{"formula": "HfZrS4", "sg": "C2/m", "xc": "PBE+D3(BJ)", "volume [Å^3/atom]": 21.7}
{"formula": "tetragonal BiNb₂Ge₂Sb", "sg": "P4mm", "xc": "DFT (PBEsol)", "volume [Å^3/atom]": 19.2}
{"formula": "monoclinic ordered Al₀.₅Ga₀.₅PO₄", "sg": "C2", "xc": "MACE-MPA-0 (machine-learned potential)", "volume [Å^3/atom]": 15.9}
{"formula": "Hg4TeS3", "sg": "P-43m", "xc": "DFT (PBEsol)", "volume [Å^3/atom]": 27.7}
{"formula": "alpha-Al2O3", "sg": "R-3c", "xc": "PET-OMat-S+D3(BJ) (machine-learned potential)", "volume [Å^3/atom]": 8.6, "measured": "volume 8.50 Å³/atom (diffraction)"}
{"formula": "Zn4Te2SeS", "sg": "P-42m", "xc": "MACE-MPA-0 (machine-learned potential)", "volume [Å^3/atom]": 25.8}
{"formula": "zinc-blende GaAs", "sg": "F-43m", "xc": "DFT (PBEsol)", "volume [Å^3/atom]": 23.0, "measured": "volume 22.59 Å³/atom (diffraction)"}
{"formula": "trigonal Zr₂TaC₃", "sg": "P-3m1", "xc": "DFT (PBEsol)", "volume [Å^3/atom]": 12.1}